paramontroseite vanadium dioxide in Pnma, -1% biaxial strain in the (001) plane; HISS (remark: doubtful); computed bandgap 2.36 eV [observed: unstrained VO2 (phase not stated): band gap 0.67 eV (semiconducting state, below transition)]
CoCuSn2 in P-3m1; PBEsol+DMFT; max. long-lived d moment (PM state) 0.191 μB; max. instantaneous d moment 1.365 μB; mass enhancement factor 1.284
AgHg2BSe4 in I-4, +1.6% biaxial strain in the (001) plane; MACE-MPA-0 (machine-learned potential) (remark: without LO-TO splitting); highest optical phonon frequency at Γ 467 cm^-1
monoclinic Ag2 Al1 Au2 in C2/m; DFT-r2SCAN; formation energy from the elements -0.16 eV/atom
tetragonal Co2 P2 Rb1 in I4/mmm; DFT-PBEsol (remark: without LO-TO splitting); highest optical phonon frequency at Γ 403 cm^-1
InCl2Br in C2/m, +3% shear strain between [010] and [001]; HSE06+D3; computed Eg^dir 4.587 eV; energy relative to the unstrained structure 1.097 meV/atom; stress in shear 0.146 GPa
tetragonal Cu2 Ga1 In1 S4 in I-4, on the lattice of Cu2InGaSe4; HISS; computed bandgap 1.71 eV
hexagonal PtSn; DFT (LDA); V/N 19.7 Å³ per atom [observed: volume 19.81 Å³/atom (diffraction)]
rhombohedral Cu3 Ir4 in R3; DFT-PBEsol; formation energy from the elements 0.13 eV/atom
orthorhombic Ir1 Rh1 Ru1 W1 in Pmmm; mBEEF; formation energy from the elements -0.28 eV/atom
MnNi7 in Fm-3m, -2.25% biaxial strain in the (001) plane; MACE-MPA-0 (machine-learned potential); energy relative to the unstrained structure 10.38 meV/atom; average in-plane stress (tensile positive) -7.032 GPa
tetragonal B2 N1 P1 in P-4m2; DFT-PBEsol; directional harmonic mean hole mass ⟨1/mh*⟩⁻¹ 0.297 m₀; Voigt–Reuss–Hill shear modulus 211.6 GPa; VRH Young's modulus 489.5 GPa; second-order elastic constant C11 522.8 GPa; second-order elastic constant C12 54.67 GPa
Ca2Al2S5 in Ima2; DFT-PBEsol; Voigt–Reuss–Hill shear modulus 28.06 GPa; VRH Young's modulus 73.70 GPa; νH 0.313; polycrystalline longitudinal sound velocity 6.271 km/s; aggregate shear-wave velocity VS 3.271 km/s
Mg2CdTeO6 in R3; RPA@r2SCAN; formation energy from the elements -2.03 eV/atom
CGe2Si5 in P3m1; MS1; V/N 18.5 Å³ per atom
tetragonal K1 Mn1 Se2 in I-4m2; PBEsol+SOC; DOS within ~0.2 eV of EF 0.400 states/eV per atom; maximum site-projected spin moment 3.666 μB; largest magnitude of the atomic orbital moment μL 0.036 μB
cubic Ag3 F1 O4 S1 in P-43m, on the lattice of Ag3SeO4F; DFT-HSE06; computed bandgap 2.65 eV
triclinic Cu2 In1 S1 Sc1 Se3 in P1; DFT-HSE06; computed Eg^dir 2.055 eV
In4AlGaP2As4 in Cm, +1.5% biaxial strain in the (001) plane; DFT-HSE06; computed Eg^dir 0.728 eV; energy relative to the unstrained structure 5.084 meV/atom; average in-plane stress (tensile positive) 2.070 GPa
tetragonal Cu4 Si1 in I4/m, +0.75% uniaxial strain along [001]; DFT-PBEsol; DOS within ~0.2 eV of EF 0.261 states/eV per atom; energy relative to the unstrained structure 0.263 meV/atom; σ (uniaxial, tension positive) 0.885 GPa
Ca4Pt2FeNiN2 in I4/mmm; DFT (LDA) (remark: doubtful: it includes the strain energy of another functional's geometry); formation energy from the elements -0.82 eV/atom
orthorhombic Ag5 Pd1 in Cmmm, +0.8% biaxial strain in the (100) plane; MS-B86bl; DOS within ~0.2 eV of EF 0.273 states/eV per atom
orthorhombic Ca2 Ni1 Rh1 Zn1 in Imm2; DFT-r2SCAN; V/N 19.4 Å³ per atom
tetragonal zinc germanate (Zn2GeO4) in I-42m; PBEsol+D3(BJ); V/N 12.9 Å³ per atom [observed: Zn2GeO4 (R-3): volume 13.41 Å³/atom (diffraction)]
tetragonal Ag1 Al1 Ge1 S4 in I-4; DFT-PBEsol; formation energy from the elements -0.58 eV/atom
tetragonal Se4 Sn1 Zn2 in I-4, at 6 GPa; DFT-PBEsol; V/N 22.1 Å³ per atom
orthorhombic iodine trifluoride (IF3) in Cmc2_1; PET-MAD-S 1.6+D3(BJ) (machine-learned potential) (remark: doubtful: it relaxed to a cell whose proportions differ from the given one's by over 8%; without LO-TO splitting); highest optical phonon frequency at Γ 589 cm^-1
tetragonal C2 Ge1 Mo4 Si3 Sr2 in I4mm; DFT-PBEsol; polycrystalline longitudinal sound velocity 6.730 km/s; aggregate shear-wave velocity VS 3.976 km/s; Debye temperature ΘD from the average sound velocity 516.8 K
Pb3CdSnS5 in R3m, -0.5% uniaxial strain along [0001]; DFT-HSE06; computed bandgap 0.75 eV
rhombohedral ordered Mg0.2Zn0.8O in R-3m; TPSS (remark: doubtful: it includes the strain energy of another functional's geometry); formation energy from the elements -1.66 eV/atom
monoclinic B1 Ga2 In1 Sb4 in Pm, +3% biaxial strain in the (001) plane; DFT-r2SCAN; lowest q = 0 optical phonon frequency ν_opt (minus sign if imaginary) 41.28 cm^-1
rhombohedral Al1 N1 Zr2 in R-3m; DFT-r2SCAN; formation energy from the elements -1.16 eV/atom